Calculated properties

Within r2SCAN, a Lu-for-Y substitution (next to 6 Zn) in Y-Zn-Sn compound YZnSn (P6$_3$/mmc, no. 194) (on 1 of 12 sublattice sites) is found to have an electronic DOS in a window of about ±0.4 eV centered on the Fermi energy of 0.170 states/eV per atom. Within mBEEF, a vanadium-for-Ta substitution in Ti-Ta-Sn compound TiTaSn$_4$ (I4/mcm, no. 140) (on 1 of 4 sublattice sites) (remark: doubtful: it includes the strain energy of another functional's geometry) is found to have a substitutional energy of -0.17 eV. A Cd-for-W substitution in delta-WN (on 1 of 18 sublattice sites) was studied in r2SCAN+SOC, where its substitutional energy equals 0.37 eV. Neutral interstitial Tl in NaTl$_2$MnCl$_6$ (sodium thallium manganese chloride) (I4/m, no. 87) (30-atom simulation cell) was studied in PBEsol, where its theoretical maximum gap around the Fermi energy equals 0.557 eV and its theoretical ε(lowest unoccupied) − ε(highest occupied) equals 0.000 eV. The (11$\bar{2}$0) surface plane of CdZnSe$_2$ (cadmium zinc selenide) (R3m, no. 160) (film thickness 10.3 Å) was studied in r2SCAN, where its specific surface energy equals 0.33 J/m². Within PBEsol, a slab cut parallel to the (001) plane of MnO$_2$ (manganese oxide) (ca. 10 Å thick, outermost oxygen exchanged for sulfur) is found to have a net magnetization of 1.00 Bohr magnetons per atom. The (100) surface plane of HgSe (mercury selenide) (Pmn2$_1$, no. 31) (film thickness 15.8 Å) was studied in HSE06, where its E$_{vac}$ − E$_{VBM}$ equals 5.49 eV. As measured, HgSe (F-43m) has an ionisation energy of 5.8 eV (photoelectric threshold). Within r2SCAN, the (110) surface plane of Mg-Y-Au compound MgYAu$_2$ (P4/mmm, no. 123) (film thickness 7.2 Å) is found to have a specific surface energy of 0.90 J/m². Neutral Nb on the Al site in Nb-Mn-Al compound Nb$_4$Mn$_5$Al (P4/mmm, no. 123) (40-atom simulation cell) was studied in PBEsol, where its average outward displacement of the defect's nearest neighbors equals 0.024 Å and its largest atomic shift in the host crystal equals 0.108 Å. A B-for-Ge substitution in argutite (GeO$_2$) (doped with 12.5% boron) was studied in HSE06 (remark: doubtful: the cell isn't fully relaxed), where its theoretical maximum gap around the Fermi energy equals 2.935 eV, its theoretical ε(lowest unoccupied) − ε(highest occupied) equals 0.111 eV, its M$_{tot}$ per cell equals 1 Bohr magnetons and its maximum site-projected spin moment equals 0.345 Bohr magnetons. In experiments on undoped GeO2 (rutile, P42/mnm), the band gap is 4.68 eV. The (010) surface plane of YNb$_2$O$_6$ (yttrium niobium oxide) (C2/m, no. 12) (film thickness 5.7 Å) was studied in r2SCAN, where its specific surface energy equals 1.03 J/m². A neutral vacant Zn site (next to 2 Ga and 1 Zn) in Ba-Zn-Ga compound Ba$_3$Zn$_4$Ga$_2$ (C2/m, no. 12) (27-atom simulation cell, with respect to the elemental phases) was studied in HSE06 (remark: doubtful: it includes the strain energy of another functional's geometry), where its formation energy E$_f$ equals 0.76 eV. The (100) surface plane of Ti-Pt-Zn compound Ti$_2$Pt$_3$Zn (C2/m, no. 12) (film thickness 4.1 Å) was studied in WC, where its electronic DOS in a window of about ±0.2 eV centered on the Fermi energy equals 0.823 states/eV per atom, its spin polarisation near the Fermi level equals 3.47 % and its maximum site-projected spin moment equals 0.082 Bohr magnetons. Within PBEsol, Ti$_4$As$_3$ (titanium arsenide) (I$\bar{4}$3d, no. 220) is found to have an electronic DOS in a window of about ±0.4 eV centered on the Fermi energy of 0.784 states/eV per atom. A 2D sheet of PbGe$_2$Br$_6$ was studied in HSE06, where its electron affinity equals 3.92 eV. The (11-20) surface of Pd2Te3 (R-3m) (8.2 Å film) was studied in r2SCAN, where its work function Φ equals 4.72 eV. A Ca-for-Mg substitution in Mg-Ga compound MgGa$_5$ (R32, no. 155) (doped with 25% calcium) was studied in PBEsol (remark: doubtful), where its electronic DOS in a window of about ±0.4 eV centered on the Fermi energy equals 0.369 states/eV per atom. Within HSE06, a (100) film of Pd8CuIn2 (about 13 Å thick (on the ordered crystal's own axes), with Sn for the outermost In) is found to have a theoretical bandgap of 0.00 eV. Within PBEsol, the (11$\bar{2}$0) surface plane of Ru-Rh-Co compound Ru$_2$RhCo$_3$ (P3m1, no. 156) (film thickness 5.2 Å) is found to have a specific surface energy of 3.08 J/m². Within r2SCAN+rVV10, BeCu$_2$SiS$_4$ (I$\bar{4}$2m, no. 121) is found to have a theoretical maximum gap around the Fermi energy of 1.817 eV and a theoretical ε(lowest unoccupied) − ε(highest occupied) of 1.817 eV. A Mg-for-Li substitution in Li$_2$Sn$_2$Se$_3$ (lithium tin selenide) (P$\bar{1}$, no. 2) (on 1 of 10 sublattice sites) was studied in PET-OMat-S (machine-learned potential), where its substitutional energy equals 0.35 eV. the La-Au-Al compound La$_2$Au$_2$Al (P4/mbm, no. 127) was studied in HSE06, where its electronic DOS in a window of about ±0.2 eV centered on the Fermi energy equals 0.581 states/eV per atom. The (100) surface plane of Ti$_2$Se (titanium selenide) (C2/m, no. 12) (film thickness 13.7 Å) was studied in HSE06, where its work function Φ equals 4.23 eV. Within HSE06, neutral Ti on the W site in TiW$_2$NbSe$_8$ (titanium tungsten niobium selenide) (P$\bar{6}$m2, no. 187) (36-atom simulation cell) is found to have an electronic DOS in a window of about ±0.4 eV centered on the Fermi energy of 0.317 states/eV per atom. The (100) surface of Np2Rh2In (P4/mbm) (3.7 Å film) was studied in HSE06, where its work function Φ equals 2.94 eV. Within PBEsol, a cotunnite-type MnF$_2$(001) slab (Pnma, no. 62) (film thickness 3.4 Å) (remark: not the ground state) is found to have an electron affinity of 3.33 eV. Within HSE06, PbCu2O2 (I41/amd) is found to have a crystallographic density D$_x$ of 8.019 g/cm³, a nearest-neighbor distance averaged over all atoms of 1.973 Å, a lattice constant a of 5.532 Å, a cell parameter along the c axis of 9.915 Å and a mean interatomic distance between lead and its 6 nearest neighbouring atoms of 2.679 Å. Within sX-LDA, a Pt-for-Te substitution in beta-TeO$_3$ (on 1 of 8 sublattice sites) (remark: doubtful: the run may have ended in a false, metastable or unconverged electronic or spin state) is found to have a theoretical maximum gap around the Fermi energy of 2.133 eV, a theoretical ε(lowest unoccupied) − ε(highest occupied) of 0.000 eV and a maximum site-projected spin moment of 0.437 Bohr magnetons. Experimentally, undoped TeO3 (R-3c) has an optical gap of 3.1 eV (at an unstated temperature, by diffuse reflectance). The (11$\bar{2}$0) surface plane of Ru-Ni-Cu compound Ru$_2$Ni$_3$Cu$_2$ (R3m, no. 160) (film thickness 3.9 Å) was studied in MACE-MPA-0 (machine-learned potential), where its specific surface energy equals 2.10 J/m². Within PBEsol, V substituting for Mo in Tl2MoO4 (C2) (1 in 4) is found to have a M$_{tot}$ per cell of 1 Bohr magnetons and a maximum site-projected spin moment of 0.224 Bohr magnetons. Within r2SCAN, a neutral W vacancy (site 1 of 4) in Ta2W4Mo (Cm) (28-atom cell) is found to have an average outward displacement of the defect's nearest neighbors of -0.039 Å and a largest atomic shift in the host crystal of 0.110 Å. Within HSE06, Cu2CdGeTe4 (I-42m) (remark: doubtful) is found to have a theoretical maximum gap around the Fermi energy of 0.678 eV.